Computed values

Compound & Space group & Method & Result & observed \\
\hline
Sc4Mg2NiSi3 & Amm2, orthorhombic & DFT-r2SCAN & mean atomic volume 18.4 Å³ per atom & - \\
Pb3(PO4)2 & C2/m, monoclinic & r2SCAN+rVV10 & heat of formation -2.08 eV per atom & Pb3(PO4)2 (C2/c): formation enthalpy -620.3 kcal/mol (single crystal, 298 K) \\
Mg2Ti2NbN5 & P6_3mc, hexagonal & DFT-r2SCAN & mean atomic volume 9.9 Å³ per atom & - \\
HgPdF4 & P2_1/c, monoclinic & DFT-r2SCAN & volumetric mass density 7.61 g/cm3; formation energy with respect to competing phases 13 meV/atom; cohesive energy 2.85 eV per atom & - \\
RaMgAcTaO6 & P2_1/m, monoclinic & DFT-r2SCAN & volumetric mass density 9.16 g/cm3; formation energy with respect to competing phases -39 meV/atom; cohesive energy 6.53 eV per atom & - \\
MnPt & Pm-3m, cubic & DFT-r2SCAN & mean atomic volume 14.8 Å³ per atom & MnPt (P4/mmm): volume 14.66 Å³/atom (diffraction) \\
Bi2SnTe4 & R-3m & DFT-HSE06 & heat of formation -0.27 eV per atom & formation enthalpy -170.5 kJ/mol (298 K, EMF) \\
Li3SCl & R-3m, rhombohedral & DFT-HSE06 & theoretical E_gap 5.00 eV & - \\
half-Heusler MnIrSb & F-43m & DFT-r2SCAN & heat of formation -0.39 eV per atom & - \\
Ba3MoB2O9 & P1, triclinic & DFT-r2SCAN & mean atomic volume 15.1 Å³ per atom & - \\
NaCl-type RaO & - & r2SCAN+rVV10 & volumetric mass density 8.68 g/cm3; formation energy with respect to competing phases -577 meV/atom; cohesive energy 4.86 eV per atom & - \\
Mg7Co3O9 & P4/mmm, tetragonal & DFT-r2SCAN & heat of formation -2.37 eV per atom & - \\
NiMnF4 & Cmmm, orthorhombic & DFT-HSE06 & theoretical E_gap 4.50 eV & - \\
CsBaSF & P4/nmm, tetragonal & DD-r2SCANH with spin-orbit coupling & theoretical E_gap 4.41 eV & - \\
trirutile LiV2F6 & - & DFT-r2SCAN & mean atomic volume 11.2 Å³ per atom & - \\
C14 Laves phase YbMg2 & - & DFT-r2SCAN & volumetric mass density 4.57 g/cm3; formation energy with respect to competing phases -48 meV/atom; cohesive energy 1.94 eV per atom; total DOS at the Fermi energy 0.93 per eV per atom & - \\